Sr4MoFe3O12 (space group P4/mmm, #123) was studied in DFT (PBE), where its magnetization M equals 0.52 Bohr magnetons per atom. As measured, Fe (Im-3m) has a saturation moment per atom of 2.2 μB (bulk). Within r2SCAN meta-GGA, bcc Fe (body-centred cubic before optimization) is found to have a magnetization M of 2.63 Bohr magnetons per atom. CuAgGeO3 (space group Pmm2) was studied in DFT (PBE), where its magnetization M equals 0.02 Bohr magnetons per atom. Fe3CoPtNi (space group P3m1, #156) was studied in DFT-LDA, where its magnetization M equals 1.63 Bohr magnetons per atom. RbKMnF4 (space group I4mm) (+1.5% biaxial strain in the (100) plane) was studied in DFT (PBE), where its magnetization M equals 0.71 Bohr magnetons per atom. Within DFT (PBE), TiVO3 (space group R-3, #148) (biaxially strained by -2% in the (0001) plane) (remark: not the ground state) is found to have a magnetization M of 0.26 Bohr magnetons per atom. Within DFT (PBE), FeCoB (space group Cm) (+1.6% uniaxial strain along [010]) is found to have a magnetization M of 0.99 Bohr magnetons per atom. Within DFT (PBE), Co2ZrSnH6 (space group Amm2, #38) (ferromagnetic order) is found to have a magnetization M of 0.05 Bohr magnetons per atom. Within DFT-LDA, MnCoPtPd (space group Pmmm, #47) (cell parameters taken from MnCoPtNi) is found to have a magnetization M of 1.16 Bohr magnetons per atom. Within DFT (PBE), Al4Mn (space group R-3m) (at 4.5 GPa) is found to have a magnetization M of 0.35 Bohr magnetons per atom. GaFe3O6 (space group R3, #146) (cell parameters taken from InFe3O6) was studied in DFT (PBEsol), where its magnetization M equals 0.50 Bohr magnetons per atom. In experiments on unstrained Fe0.5Ni0.5 (alloy, Fm-3m), the saturation moment per atom is 1.69 μB (experimental value quoted from Swartzendruber et al.). NiFe (space group C2/m) (+1.5% biaxial strain in the (100) plane, other dimensions held) was studied in DFT-LDA, where its magnetization M equals 1.64 Bohr magnetons per atom.